PBEsol run on C1 Mo2 Ta1, (11-20)-oriented slab, thickness ≈ 8 Å, indices referred to the ordered cell, Cr substituted for the outermost Mo finished: work function Φ = 3.96 eV
PBEsol run on Au3 Cu3 Ga1 [No. 176] finished: enthalpy of formation = -0.09 eV/atom
r2SCAN run on Pd1 Si1 Ti1 [No. 62], manganese-on-titanium substitution (Mn_Ti), 25% Mn doping finished: length of lattice vector a = 6.295 Å, lattice parameter b = 3.781 Å, length of lattice vector c = 7.397 Å, average distance from the impurity site to the 15 nearest atoms = 2.940 Å, relative change in volume per atom = -0.158 %
LDA run on As1 Cu1 Ge1 S1 [No. 160] (remark: doubtful: it includes the strain energy of another functional's geometry) finished: enthalpy of formation = -0.21 eV/atom
LDA run on Ir1 Rh1 W2 [No. 139] (remark: doubtful: it includes the strain energy of another functional's geometry) finished: enthalpy of formation = -0.25 eV/atom
HSE06 run on Al2 Ca1 In2 Sr1 Te8 [No. 89] finished: length of lattice vector a = 8.287 Å, length of lattice vector c = 7.029 Å, theoretical density = 4.926 g/cm³, mean distance to the closest neighbouring atom = 2.778 Å, average bond length from Te to its 2 closest atoms = 2.725 Å
PBEsol run on Bi1 In1 N2 Sc4 [No. 187], neutral vacant indium site (Va_In), calculated in a cell of 32 atoms finished: DOS near EF (about ±0.4 eV) = 0.522 states/eV per atom
PBEsol run on Mn2 Ni7 Pt2 [No. 12] finished: DOS near EF (about ±0.4 eV) = 1.349 states/eV per atom, spin polarisation of the electronic states near the Fermi level = -8.78 %, maximum atom-resolved spin moment = 3.094 μ_B
PBEsol+DMFT run on (11-20) Cu1 In1 O3 surface [No. 160], film 5.1 angstroms in thickness finished: maximum PM-phase persistent d-shell moment = 0.017 μ_B, largest equal-time local magnetic moment of any d shell = 0.884 μ_B
mBEEF run on BaPd2Al3 [Cmcm], Ag substituting for Pd, 1 in 8 finished: DOS near EF (about ±0.4 eV) = 0.412 states/eV per atom
PBEsol run on (10-10) Al3 Ge2 Pt1 Y3 surface [No. 189], film 6.0 angstroms in thickness finished: work function Φ = 3.22 eV
SevenNet-l3i5 (machine-learned potential) run on Co1 Ru5 Sc6 [No. 71], neutral vacant scandium site (Va_Sc) (next to 2 Co and 6 Ru), 24-atom host supercell, chemical potentials taken from the elemental phases finished: defect formation energy = 3.25 eV
PBEsol run on Ba1 In4 Sb2 [No. 12] finished: elastic-constant Debye temperature TD = 151.6 K
PBEsol run on stannite CuZn2InS4 [I-42m], Cd substituting for Zn, 6.25% Cd finished: calculated largest gap near EF = 0.745 eV, calculated ε(lowest unoccupied) − ε(highest occupied) = 0.745 eV
PET-OMat-S (machine-learned potential) run on B4 Hf5 Nb1 [No. 83] finished: modulus of rigidity (Hill average) = 88.49 GPa, VRH-averaged elastic modulus E = 225.4 GPa, ω_max(Γ) of the simulation cell = 590.3 cm⁻¹, ΔH_mix relative to Nb3B2 (P4/mbm) and Hf3B2 (P4/mbm) = -10.21 meV per atom, Poisson's ratio (Hill) = 0.273, longitudinal sound speed in the polycrystalline material = 4.878 km s⁻¹
HSE06 run on Co2 Ge4 La3 [No. 12], arsenic-on-germanium substitution (As_Ge) (3-fold site), site fraction 1/12 (remark: doubtful: it includes the strain energy of another functional's geometry) finished: substitution energy = -0.83 eV
HSE06 run on (0001) Ag1 Cu8 surface [No. 148], film 18.8 angstroms in thickness finished: calculated VBM–CBM gap = 0.00 eV
PBEsol run on Ba1 O5 Pr2 Zn1 [No. 140] finished: DOS near EF (about ±0.4 eV) = 1.162 states/eV per atom, spin polarisation of the electronic states near the Fermi level = 99.96 %, maximum atom-resolved spin moment = 1.826 μ_B
PET-OMat-S (machine-learned potential) run on Al2 Ge1 Mn1 [No. 63] finished: modulus of rigidity (Hill average) = 60.46 GPa, VRH-averaged elastic modulus E = 155.1 GPa, Poisson's ratio (Hill) = 0.282, longitudinal sound speed in the polycrystalline material = 6.258 km s⁻¹, transverse acoustic velocity vT in polycrystalline form = 3.445 km s⁻¹, elastic-constant Debye temperature TD = 465.7 K
PET-OMat-S (machine-learned potential) run on Co1 Fe3 Mn1 [No. 65] (remark: without LO-TO splitting) finished: maximum zone-center phonon frequency (no LO-TO splitting) = 308 cm⁻¹
HSE06 run on ordered GaP0.75As0.25 [No. 17], neutral vacant gallium site (Va_Ga) (next to 2 As and 2 P), calculated in a cell of 32 atoms finished: calculated largest gap near EF = 1.503 eV, calculated ε(lowest unoccupied) − ε(highest occupied) = 0.000 eV [experimental value: GaP0.75As0.25 (alloy, F-43m): band gap 2.12 eV (300 K, indirect, single-crystal epitaxial film, optical measurement)]
r2SCAN run on Al6 Co3 Ni1 Ru2 [No. 47] finished: DOS near EF (about ±0.4 eV) = 0.378 states/eV per atom
PBEsol run on Mo4 Nb4 W3 [No. 12] finished: elastic-constant Debye temperature TD = 389.2 K
HSE06 run on Mg3 N3 W1 [No. 63] (remark: doubtful) finished: calculated lowest direct band-gap energy E_dir = 1.097 eV
PBEsol run on Ca2FeReO6 [P21/c] (remark: doubtful) finished: length of lattice vector a = 5.337 Å, lattice parameter b = 5.528 Å, length of lattice vector c = 9.285 Å, theoretical density = 6.179 g/cm³, mean distance to the closest neighbouring atom = 2.014 Å, β (conventional cell) = 124.9 ° [experimental value: a = 5.403, b = 5.528 Å (powder, X-ray diffraction, on the paper's own axes)]
HSE06 run on Si2 Ta1 Zr2 [No. 127] (remark: doubtful: it includes the strain energy of another functional's geometry) finished: enthalpy of formation = -0.95 eV/atom
r2SCAN run on Au1 C2 Ga1 Ti4 [No. 187], tin-on-gallium substitution (Sn_Ga), site fraction 1/4 finished: length of lattice vector a = 3.074 Å, length of lattice vector c = 13.56 Å, average distance from the impurity site to the 12 nearest atoms = 2.974 Å, relative change in volume per atom = 1.141 %
HSE06 run on Ag3Cu4 [I4/mmm], Pt substituting for Ag (12-fold site), 1 in 15 finished: DOS near EF (about ±0.4 eV) = 0.231 states/eV per atom
PBEsol run on Al1 La2 Rh3 [No. 166], neutral lanthanum on the aluminum site (La_Al), calculated in a cell of 24 atoms finished: DOS near EF (about ±0.4 eV) = 0.537 states/eV per atom
r2SCAN run on Ag1 Au1 O4 Sr2 [No. 12], sodium-on-strontium substitution (Na_Sr), site fraction 1/6 (remark: doubtful) finished: lattice parameter b = 9.359 Å
r2SCAN run on Hf1 In1 Mn4 [No. 216], neutral vacant indium site (Va_In), calculated in a cell of 24 atoms (remark: doubtful) finished: M_tot per cell = 53.88 μ_B
HSE06 run on C4 Mo1 Ta1 Zr2 [No. 1], titanium-on-tantalum substitution (Ti_Ta), site fraction 1/4 (remark: doubtful: the cell isn't fully relaxed) finished: substitution energy = -0.49 eV